DFT results

## Cs2PtF6 [#164], +1.5% shear strain between [1-100] and [11-20]
GGA-PBEsol results
calculated smallest direct gap: 2.723 eV

## Hf2ZrGeO8 [#6]
GGA-PBEsol results
density: 4.681 g/cm³
mean distance to the nearest neighbour: 1.903 Å
lattice constant a: 6.300 Å
lattice constant b: 3.919 Å
lattice constant c: 9.322 Å
β of the conventional cell: 90.02 °

## Nb6Mo5Al [#71]
r²SCAN results
volume: 16.7 Å³ per atom

## C2HCl5 [#62], at 2 GPa
r2SCAN+D3(BJ) results
hole mass (harmonic mean over directions): 2.556 m_e

## C4H10N2O4 [P212121], -1.5% biaxial strain in the (001) plane
HSE06+D3 results
calculated band gap: 6.61 eV
observed: unstrained C4H10N2O4 (P212121): optical gap = 5.1 eV (single crystal, UV-vis absorbance and diffuse reflectance edge)

## CuCd2InSe4 [#121]
MS0 results
formation energy: -0.51 eV per atom

## Fe5Co4Ni [#83]
MACE-MPA-0 (machine-learned potential) results
formation energy: -0.03 eV per atom

## Zr3NiO [Cmcm], -1% uniaxial strain along [100]
PBEsol+DMFT results
largest lasting moment of a d shell in the paramagnet: 0.055 μB
largest instantaneous moment of a d shell: 1.060 μB
mass enhancement of the quasiparticles: 1.058

## HfPtS3Te [#156]
MN15-L results
hole mass (harmonic mean over directions): 1.794 m_e
median energy of the optical transitions: 3.283 eV

## O1-NiO2 [P-3m1], +1.6% uniaxial strain along [1-100]
r2SCAN+rVV10 results
energy relative to the unstrained cell: 2.480 meV/atom
uniaxial stress, positive in tension: 5.510 GPa

## SrRhAs [#198]
GGA-PBEsol results
density of states within about 0.4 eV of the Fermi level: 0.327 states/eV per atom

## CaLuSeS [#99]
GGA-PBEsol results
elastic constant C33: 198.8 GPa
elastic constant C44: 34.40 GPa
Poisson's ratio (Hill average): 0.240
longitudinal speed of sound in a polycrystal: 4.779 km/s
transverse speed of sound in a polycrystal: 2.794 km/s
elastic Debye temperature: 332.1 K

## WCu8 [#139]
EAM (force field) results
remark: doubtful: it relaxed to a cell whose proportions differ from the given one's by over 8%
volume: 13.1 Å³ per atom

## C30H20OTe [#2]
LDA results
hole mass (harmonic mean over directions): 3.167 m_e

## CaH2 [#225], -1% biaxial strain in the (001) plane
GGA-PBEsol results
energy relative to the unstrained cell: 1.009 meV/atom
mean in-plane stress, positive in tension: -1.086 GPa

## Ag4SiGeS6 [P1]
r²SCAN results
longest distance from S to its first shell of neighbours: 2.617 Å

## Zr2TaSb [#123]
WC results
density of states within about 0.2 eV of the Fermi level: 0.594 states/eV per atom
mean Fermi velocity: 4.084 10⁵ m/s

## GdF3 [#176]
GGA-PBEsol results
density: 6.388 g/cm³
mean distance to the nearest neighbour: 2.305 Å
lattice constant a: 5.951 Å
lattice constant c: 3.632 Å
mean distance from the Gd site to its 9 nearest neighbours: 2.344 Å
observed: GdF3 (Pnma): density = 7.05 g/cm³

## Mg3La3Pt2Pd [#189], -1% biaxial strain in the (0001) plane
MS1 results
density of states within about 0.2 eV of the Fermi level: 0.709 states/eV per atom
energy relative to the unstrained cell: 1.229 meV/atom
mean in-plane stress, positive in tension: -0.811 GPa

## Ca2Sn4BiSb3 [Pm]
r²SCAN results
remark: doubtful: it includes the strain energy of another functional's geometry
formation energy: -0.27 eV per atom

## Mo2As3 [#12], +0.8% biaxial strain in the (001) plane
r²SCAN results
volume: 17.6 Å³ per atom

## Sr3Ir [#182]
MACE-MPA-0 (machine-learned potential) results
bulk modulus: 24 GPa

## Ru6In5Sn [#65], -2% biaxial strain in the (001) plane
r²SCAN results
lattice constant a: 4.442 Å
lattice constant b: 13.34 Å
lattice constant c: 6.554 Å
density: 11.11 g/cm³
mean distance to the nearest neighbour: 2.740 Å
shortest distance from Sn to its first shell of neighbours: 2.729 Å

## Ge3Cl4Br2 [#164], on the lattice of Sn3Cl4Br2
rev-vdW-DF2 results
mean electron effective mass: 0.63 electron masses

## Sn2SiSe3S [#9]
MACE-MPA-0 (machine-learned potential) results
shear modulus (Hill average): 6.39 GPa
Young's modulus (Hill average): 16.04 GPa
highest zone-centre vibration of the computed cell: 495.3 cm⁻¹
energy relative to the Cm order with 56% unlike pairs: -11.74 meV/atom
Poisson's ratio (Hill average): 0.255
longitudinal speed of sound in a polycrystal: 2.151 km/s

## TaW4MoN6 [#187], +1.5% biaxial strain in the (11-20) plane
PET-MAD-S 1.6 (machine-learned potential) results
volume: 10.4 Å³ per atom

## ZrSi4C5 [#156]
GGA-PBEsol results
formation energy: -0.11 eV per atom

## ordered CrS1.5Se0.5 [#156], +1% biaxial strain in the (0001) plane
HSE12 results
calculated smallest direct gap: 0.799 eV

## WSe2 [#187]
GFN1-xTB (tight binding) results
remark: doubtful: it relaxed to a cell whose proportions differ from the given one's by over 8%
calculated band gap: 1.43 eV
observed: WSe2 (2H): band gap = 1.2 eV (bulk)

## Sr2CoZnO2Te2 [#156]
GGA-PBEsol results
calculated band gap: 0.00 eV

## Pt2B [#194]
MACE-MPA-0 (machine-learned potential) results
elastic constant C44: 21.70 GPa
Poisson's ratio (Hill average): 0.451

## C4H5BrIN3 [#2]
DD-r2SCANH results
calculated band gap: 4.31 eV